Simulation summary

We ran DFT-LDA on a 2D sheet of WSeTe in Pnnm (thickness of 2 layers) and found that its hole eff. mass (directional harmonic avg.) is 0.451 m_e.
When Pt4GeSi3 in Pm is calculated with GGA-PBEsol, the ΔEf is -0.67 eV per atom.
Experimentally, CdO (Fm-3m) has a mean surface energy of 0.5 J/m² (rough surface enthalpy from heat of dissolution of powder, heat of solution calorimetry). When a (110)-oriented zinc-blende CdO surface (10.8 Å thick film) is calculated with GGA-PBE (remark: doubtful: it includes the strain energy of another functional's geometry), the E_surf is 0.71 J/m^2.
We ran PBE+D3(BJ) on ZrTiN2Cl2 in Pmm2 and found that its theoretical band gap Eg is 1.01 eV.
Measurements on bulk SiO2 (P42/mnm) find an optical gap of 8.75 eV (single crystal, 290 K, optical absorption threshold). We ran HSE06@PBE on the (0001) facet of low quartz (SiO₂) (9.1 Å thick film) and found that its theoretical minimum direct band gap is 5.601 eV.
Measurements on Al2Cu (I4/mcm) find a formation enthalpy of -40.2 kJ/mol (θ). When theta-Al₂Cu in I4/mcm is calculated with GGA-PBE, the ΔEf is -0.16 eV per atom.
When a (010)-oriented ordered Ta₀.₅Nb₀.₅As₀.₅P₀.₅ surface in Imm2 (5.1 Å thick film) is calculated with GGA-PBE, the D(E) averaged from about 0.2 eV below to about 0.2 eV above EF is 0.898 states/eV per atom.
When neutral Ni_Pt in L12 Pt₃Ni in Pm-3m (32-atom supercell, Pt-rich conditions) is calculated with SevenNet-l3i5 (machine-learned potential), the E_form is 0.39 eV.
When ordered PtGe₀.₅Si₀.₅ in Pmma is calculated with GGA-PBE, the ΔEf is -0.47 eV per atom.
We ran GGA-PBEsol on Ge2Si in Imma and found that its ΔEf is 0.02 eV per atom.
We ran GGA-PBE on In substituting for Ga (site 3 of 4) in Ga4PAs3 in P3m1 (1 in 16) (remark: doubtful) and found that its substitution energy is 0.50 eV.
When a thin (110)-oriented layer of HgTe (about 7 Å thick, with sulfur in place of the outermost tellurium) is calculated with DFT-LDA, the IP is 5.66 eV.
We ran PET-OMAD-S (machine-learned potential) on B_C (site 2 of 4) in NbSi₃C₄ in P3m1 (on 1 of 16 sublattice sites) and found that its substitution energy is 1.15 eV.
When a (100)-oriented VCoSi surface in Pnma (8.8 Å thick film) is calculated with GGA-PBEsol, the theoretical band gap Eg is 0.00 eV.
When Ag_Au (next to 4 Au and 8 Pt) in Pt₅Au₃ in I4/mmm (on 1 of 12 sublattice sites) is calculated with PET-OMat-S (machine-learned potential), the substitution energy is -0.18 eV.
We ran WC on a neutral Cu-on-S antisite (5-fold site) in covellite CuS in P63/mmc (36-atom cell) and found that its D(E) averaged from about 0.4 eV below to about 0.4 eV above EF is 0.282 states/eV per atom.
When the (110) surface of TiTaSi4 in C2/m (10.2 Å film) is calculated with r²SCAN, the theoretical band gap Eg is 0.00 eV.
When a (010)-oriented CoAuSi₂ surface in Pmc2₁ (18.1 Å thick film) is calculated with PET-OMat-S (machine-learned potential), the E_surf is 1.18 J/m^2.
We ran PET-MAD-S 1.6 (machine-learned potential) on GaAl₂SbAs₂ in P3m1 and found that its mean atomic volume is 25.0 Å³ per atom.
We ran DFT-LDA on the (001) surface of W2Ag in Fmmm (13.9 Å film) and found that its E_surf is 4.15 J/m^2.
When Zr₃CN in R-3 is calculated with PET-OMat-S (machine-learned potential), the ΔEf is -1.09 eV per atom.
We ran GGA-PBE on the (110) surface of L10 NiFe in P4/mmm (8.7 Å film) (remark: doubtful) and found that its spin polarization P close to the Fermi level is -58.41 %.
We ran GGA-PBE on Te_Bi (next to 2 La, 4 Mg and 1 Na) in NaMg₄LaBi₄ in P2/m (doped with 6.25% tellurium) and found that its theoretical largest energy gap near the Fermi level is 0.554 eV and its theoretical E_LUMO − E_HOMO is 0.000 eV.
When a neutral Ti vacancy in KLaTi2O6 in P4/mmm (40-atom cell, from the pure elements) is calculated with PET-OMat-S (machine-learned potential), the E_form is 14.13 eV.